| Crystal | Symmetry | System | Method | Remark | Result | observed |
|---|---|---|---|---|---|---|
| Mo$_3$Se$_3$S$_2$Te | #8 | - | TASK | - | electron effective mass m* 0.84 m₀ | - |
| GaIn5As3Sb3 | Pmm2 | - | GGA-PBEsol | - | cell volume per atom 30 Å3/atom | - |
| K2MnBr4 | I4/mmm | on the lattice of Rb2MnBr4 | HSE | - | mean nearest-neighbour (NN) spacing 2.915 Å; ⟨d⟩ from the K site to its 9 NNs 3.684 Å | - |
| MnCrW$_2$ | #225 | - | GGA-PBEsol | doubtful | Debye temperature from elastic constants 413.2 K | - |
| Cu2SnTe3 | Imm2 | at 2 GPa | HSE12s | doubtful | calculated bandgap 0.4 eV | - |
| C$_3$H$_5$N$_5$ | #14 | at 4 GPa | HSE06+D3(BJ) | - | lowest optical phonon frequency at Γ (imaginary shown as negative) 40.53 1/cm | - |
| Sn$_4$Ge$_2$Se$_3$Te$_3$ | #10 | under biaxial strain of +1% in the (001) plane, other dimensions fixed | LDA | - | E$_{strain}$ 2.044 meV atom⁻¹; avg. in-plane stress (+ = tension) 1.215 GPa | - |
| In$_2$CS | #122 | - | PBEsol+D3 | - | hole conductivity effective mass (directional harmonic mean) 0.189 m₀; Voigt–Reuss–Hill shear modulus 36.45 GPa; Young's modulus (Voigt–Reuss–Hill average) 95.72 GPa; C$_{11}$ 117.3 GPa; C$_{12}$ 69.73 GPa | - |
| CoPt3 | Cmmm | - | r²SCAN | - | cell volume per atom 15 Å3/atom | CoPt3 (Pm-3m): volume 14.06 Å³/atom (diffraction) |
| Co$_2$Fe$_2$Si | #166 | - | GGA-PBEsol | - | net magnetic moment μ 1.4 μB/atom | - |
| Ti$_2$NbZr$_3$Ge$_4$ | #38 | (100) plane strained biaxially by +1.6% | GGA-PBEsol | - | density of states within about 0.2 eV of the Fermi energy 0.807 states/eV per atom; E$_{strain}$ 6.218 meV atom⁻¹; avg. in-plane stress (+ = tension) 3.563 GPa | - |
| Ni$_2$CaSb$_2$ | #139 | - | r2SCAN+rVV10 | - | density of states within about 0.2 eV of the Fermi energy 0.463 states/eV per atom | - |
| W2Mo2S2Te5Se | Cm | +3% biaxial strain in the (001) plane | HSE06+D3 | - | distance from tungsten to the furthest atom in its first coordination sphere 2.727 Å; strain along the (001) plane normal -2.049 % | - |
| Cu$_3$Tl$_2$Se$_4$ | #69 | - | LDA | doubtful: it includes the strain energy of another functional's geometry | E$_f$ -0.1 eV atom⁻¹ | - |
| AgCo$_3$Ir | #160 | - | r²SCAN | - | net magnetic moment μ 1.3 μB/atom | - |
| C28H20N2O4 | C2/c | - | mTASK | - | calculated minimum direct energy gap 1.631 eV | - |
| SnCu$_2$BaGe | #107 | - | r²SCAN | - | cell volume per atom 22 Å3/atom | - |
| cubic lanthanum aluminium oxide | #221 | - | GW (G0W0 from PBE) | - | calculated bandgap 4.7 eV | LaAlO3 (phase not stated): band gap 5.8 eV |
| AlPt$_2$Ti | #123 | - | MACE-MPA-0 (machine-learned potential) | without LO-TO splitting | maximum zone-center phonon frequency (no LO-TO splitting) 294 1/cm | - |
| SnAuCu | #166 | - | SOGGA11 | - | E$_f$ -0.1 eV atom⁻¹ | - |
| Sc3Nb3Rh4In6 | Amm2 | - | MACE-MPA-0 (machine-learned potential) | - | bulk modulus B$_0$ 110 GPa | - |
| C$_{10}$Br$_8$N$_2$ | #14 | - | vdW-DF3-opt1 | - | calculated bandgap 2.2 eV | - |
| ordered Mg$_{0.5}$Zn$_{0.5}$SnTe$_2$ | #25 | - | GGA-PBEsol | without LO-TO splitting | maximum zone-center phonon frequency (no LO-TO splitting) 253 1/cm | - |
| C$_8$H$_{20}$AsLiO$_4$ | #15 | - | LDA+SOC | - | net magnetic moment μ 0.1 μB/atom | - |